{"compound": "A15 IrNb₃", "method": "LDA", "heat of formation [eV/atom]": -0.42}
{"compound": "MnWO4", "space_group": "P2/c", "method": "HSE06+D3", "remark": "D3 may have made this false", "computed minimum direct energy gap [eV]": 3.48}
{"compound": "diamond-cubic germanium", "method": "revPBE", "ν_TO(Γ) [cm⁻¹]": 268, "wavenumber of the LO mode at the zone centre [cm⁻¹]": 268, "experiment": "zone-centre TO phonon 37.3 meV (zone-centre optical phonon), zone-centre LO phonon 9.02 THz (diamond)"}
{"compound": "NH6AsO4", "space_group": "I-42d", "method": "r2SCAN0", "ε_inf": 2.33}
{"compound": "α-lithia", "method": "HSE06", "compression modulus [GPa]": 88, "experiment": "bulk modulus 89 GPa (room temperature or extrapolated to static limit)"}
{"compound": "Au₂Y", "space_group": "No. 139", "method": "B3LYP", "heat of formation [eV/atom]": -1.00, "experiment": "formation enthalpy -253.8 kJ/mol (high-temperature direct synthesis calorimetry)"}
{"compound": "PrLuSe3", "space_group": "Cmcm", "method": "HSE06+D3", "heat of formation [eV/atom]": -2.19}
{"compound": "Ga₂Ru", "space_group": "No. 70", "method": "r2SCAN", "average volume per atom [Å3/atom]": 14.0}